NaRbS in No. 216 was studied in HSE, where its computed min. direct gap equals 3.204 eV.
ferroelectric lithium tantalate was studied in r²SCANh, where its computed min. direct gap equals 5.193 eV. When LiTaO3 (R3c) is measured, the smallest direct gap is 4.9 eV (298 K).
Within MVS, YScIn2N4 in R-3m (at 10 GPa) is found to have a computed min. direct gap of 2.919 eV.
Pb6CdSTe6 in R3m (-1.5% biaxial strain in the (0001) plane) was studied in HSE, where its computed min. direct gap equals 1.062 eV, its strain energy per atom equals 3.121 meV/atom and its mean biaxial stress (tension positive) equals -1.049 GPa.
Within MS2, Li2RbCsSe2 in No. 99 (in the CsRbLi2S2 lattice) is found to have a computed min. direct gap of 2.919 eV.
Within HISS, Mg2Zn4TeSSe4 in C2/m (on the lattice of Mg2Cd4TeSSe4) is found to have a computed min. direct gap of 0.554 eV.
Within r²SCANh, ZnPbMgSe3 in No. 156 is found to have a computed min. direct gap of 2.111 eV.
CdHgSe2 in Cm (-1.5% biaxial strain in the (001) plane) was studied in r²SCAN, where its computed min. direct gap equals 0.164 eV.
BaPbF6 in R-3 (+4.5% shear strain between [1-100] and [0001]) was studied in HSE12s, where its computed min. direct gap equals 5.986 eV.
Within evGW0@PBEsol, cesium strontium fluoride (CsSrF3) in No. 167 is found to have a computed min. direct gap of 10.24 eV.
Within r²SCAN50, Cu2Sc2Ba3O5S2 in No. 139 is found to have a computed min. direct gap of 5.896 eV. When Cu2Sc2Ba3O5S2 (I4/mmm) is measured, the band gap is 3.27 eV (powder, diffuse reflectance).
LN-type zinc metatitanate was studied in GGA-PBEsol, where its computed min. direct gap equals 2.924 eV. When ZnTiO3 (R-3) is measured, the band gap is 3.1 eV.
8H-silicon carbide (at 7.5 GPa) was studied in HSE, where its computed min. direct gap equals 3.885 eV. In the lab, SiC (3C, F-43m) at ambient pressure shows a smallest direct gap of 5.8 eV (X5v-X1c critical point transition, assigned with band calculation, reflectivity).
Within SCAN, PdMg2O4 in No. 65 is found to have a computed min. direct gap of 2.260 eV.
argutite (germanium dioxide) (-2% uniaxial strain parallel to [110]) was studied in B3LYP, where its computed min. direct gap equals 4.098 eV. Measurements on unstrained GeO2 (rutile, P42/mnm) find a band gap of 4.68 eV.
CsRb2Au3P2 in R-3m was studied in GW (G0W0@r²SCAN), where its computed min. direct gap equals 1.925 eV.
Al2TeSe in P-6m2 was studied in HSE06+D3, where its computed min. direct gap equals 2.120 eV.
CaAg2GeS4 in I222 was studied in GW (G0W0@HSE06), where its computed min. direct gap equals 2.269 eV.
Within r²SCAN, Al7InN5AsP2 in No. 6 (+2% uniaxial strain parallel to [010]) is found to have a computed min. direct gap of 0.266 eV.
LaBaNO in No. 160 was studied in DD-RSH-CAM, where its computed min. direct gap equals 2.437 eV.
HgPb4S2Se3 in No. 160 was studied in DD-r²SCANH, where its computed min. direct gap equals 1.553 eV.
cadmium cyanamide (CdCN2) in No. 166 was studied in HSE, where its computed min. direct gap equals 3.674 eV.
Within GGA-PBEsol, La4Te3SeS3 in No. 5 is found to have a computed min. direct gap of 1.735 eV.
SiGeCl4 in Pmn21 was studied in HISS, where its computed min. direct gap equals 3.264 eV.
Within DD-r²SCANH, SnPbSc2O6 in No. 146 is found to have a computed min. direct gap of 4.277 eV.
Within HSE, Sr4LiB3N6 in No. 229 (in the LiCa4B3N6 lattice) is found to have a computed min. direct gap of 4.527 eV.
Within HSE, Ga2MgSe3Te in No. 1 (+0.75% uniaxial strain parallel to [010]) is found to have a computed min. direct gap of 2.569 eV.
Within r²SCAN, Pd2RbCs3Te4 in No. 5 (at 2 GPa) is found to have a computed min. direct gap of 1.201 eV.
Within HSE06+D3(BJ), Bi3SbSe2Te4 in No. 160 (+0.75% uniaxial strain parallel to [1-100]) is found to have a computed min. direct gap of 0.626 eV, a strain energy per atom of 0.309 meV/atom and a uniaxial stress (+ tensile, − compressive) of 0.432 GPa.
Cd2Hg2S3Se in No. 156 was studied in GW (G0W0@r²SCAN), where its computed min. direct gap equals 0.699 eV.
zinc silicate phase III (sheared by +4.5% between the [001] and [010] axes) was studied in GGA-PBEsol, where its computed min. direct gap equals 2.724 eV. In the lab, unstrained Zn2SiO4 (willemite, R-3) shows a band gap of 5.4 eV.
In2SrI4 in No. 12 (biaxial ε∥ = -1.6%, (010) plane) was studied in rev-vdW-DF2, where its computed min. direct gap equals 2.442 eV.